Crystal; Symmetry; System; Method; Result; observed
hexagonal V2WMoS8; No. 187; -; r2SCAN+rVV10; "density of states within about 0.4 eV of the Fermi level 0.157 states/eV per atom; spin polarisation near the Fermi level -36.59 %; largest spin moment on one atom 0.995 μB"; -
Cd2HfZrO6; R3; -; HSE06@PBE; calculated smallest direct gap 4.069 eV; -
ilmenite-type MnSnO3; -; at 3 GPa; DFT (PBEsol); volume 12 Å³/atom; MnSnO3 (R-3) at ambient pressure: volume 12.02 Å³/atom (diffraction)
TiW4; C2/m; -; MS2; density of states within about 0.2 eV of the Fermi level 0.628 states/eV per atom; -
tetragonal Co2Ni3Si10; No. 139; -; WC; density of states within about 0.4 eV of the Fermi level 0.206 states/eV per atom; -
cubic SiIn; No. 225; -; r2SCAN+D3(BJ); "density of states within about 0.2 eV of the Fermi level 0.449 states/eV per atom; mean Fermi velocity 12.93 10⁵ m/s"; -
orthorhombic Cr2OSCl2; No. 25; -; HSEsol; net magnetic moment 1.0 μB/atom; -
orthorhombic ordered Ga0.5In0.5Sb; No. 46; -; PBE+D3; energy relative to the P-4m2 order 3.001 meV/atom; -